First-principles data

crystal & symmetry & system & expt. & theory & remark & result \\
\hline
CaGeAs & Cmcm & - & - & r2SCAN+rVV10 & - & atomic volume 24.7 Å³/atom \\
double perovskite Sr$_{2}$InSbO$_{6}$(112) & - & - & - & DFT-r2SCAN & - & surface formation energy 1.38 J m⁻² \\
LiLu$_{2}$CuSe$_{4}$(001) & No. 6 & - & - & r2SCAN+rVV10 & - & surface formation energy 0.38 J m⁻² \\
Ba$_{3}$SrTe$_{2}$Se$_{2}$(01-18) & No. 166 & - & - & r2SCAN+rVV10 & - & surface formation energy 0.39 J m⁻² \\
ZrTi$_{7}$N$_{8}$ & No. 225 & - & - & DFT-r2SCAN & - & elastic shear modulus 189 GPa; elastic modulus 465 GPa \\
Ga4Al12GeAs15 & R3m & - & - & RPBE & −0.68 eV on another face & RPBE ΔE$_{ads}$(*N) 0.02 eV \\
Nb$_{2}$Ge & No. 62 & - & - & DFT-PBEsol & - & net spin moment 0.00 μB per atom \\
Zn$_{3}$Si$_{7}$P$_{6}$ & No. 217 & - & - & DFT-HSE06 & - & calculated bandgap 1.61 eV \\
Nb2BC & Cmcm & - & - & DFT-PBEsol & - & density ρ 7.67 g/cm3; E$_{hull}$ (compound itself excluded from the hull) 30 meV/atom; electronic density of states at the Fermi level N(E$_{F}$) 0.35 per eV per atom \\
Ba3CaH2S3 & P4/mmm & (110) surface & - & DFT-r2SCAN & - & surface formation energy 0.38 J m⁻² \\
NaBH$_{4}$ & No. 137 & - & bulk modulus = 22.2 GPa (tetragonal) & r2SCAN+rVV10 & - & bulk modulus B$_{0}$ 24 GPa \\
Co$_{3}$Ga$_{4}$ & No. 65 & - & - & DFT-r2SCAN & - & atomic volume 12.6 Å³/atom \\
Cs$_{2}$TlVSe$_{4}$ & No. 70 & - & - & r2SCAN+rVV10 & - & net spin moment 0.00 μB per atom \\
LiRhPd$_{3}$Zn$_{3}$(10-11) & No. 166 & - & - & DFT-r2SCAN & on the RhPdZn2 side of (10−11), C next to Rh, H to Pd and Rh & DFT-r2SCAN energy of side-by-side CH$_{4}$ dissociation products 0.19 eV \\
Rb$_{2}$Ge$_{2}$S$_{5}$ & No. 15 & - & - & DFT-r2SCAN & - & high-frequency dielectric constant ε$_{∞}$ (r2SCAN) 3.78 \\
ZnAs$_{2}$O$_{4}$ & No. 135 & Sc-on-Zn substitution ($\mathrm{Sc_{Zn}}$) & - & r2SCAN, against HSE06's band edges & - & donor energy level below the bottom of the conduction band 1.03 eV; acceptor ionisation energy (E$_{A}$ − E$_{V}$) 3.46 eV; depth of the deepest CTL from the closest band edge 1.03 eV \\
GaS & C2/m & - & GaS (P63/mmc): volume = 21.57 Å³/atom (diffraction) & rev-vdW-DF2 & - & atomic volume 22.0 Å³/atom \\
Zr$_{5}$CTe$_{3}$ & No. 62 & - & - & DFT-PBEsol & - & bulk modulus B$_{0}$ 55 GPa \\
Cu3TaSe2S2 & Cmm2 & (010) surface & - & DFT-r2SCAN & - & surface formation energy 0.61 J m⁻² \\
AgAl$_{12}$ & No. 148 & - & - & DFT-r2SCAN & - & atomic volume 16.1 Å³/atom \\
OsBeSi & No. 40 & H interstitial defect ($\mathrm{H_{i}}$) & - & DFT-r2SCAN & - & H binding energy (one added atom) -1.56 eV; partial atomic volume of a single added H atom 3.4 Å^3; change in total magnetization of the cell upon insertion of one H atom 0.00 Bohr magnetons \\
FeIr & No. 221 & - & - & DFT-r2SCAN & - & net spin moment 0.00 μB per atom \\
LaNi2Al3 & Cmcm & (310) surface, no spin & - & DFT-r2SCAN & - & surface formation energy 1.62 J m⁻² \\
CaY$_{3}$CuAu$_{3}$Si$_{4}$(20-1) & No. 12 & - & - & DFT-r2SCAN & - & surface formation energy 1.21 J m⁻² \\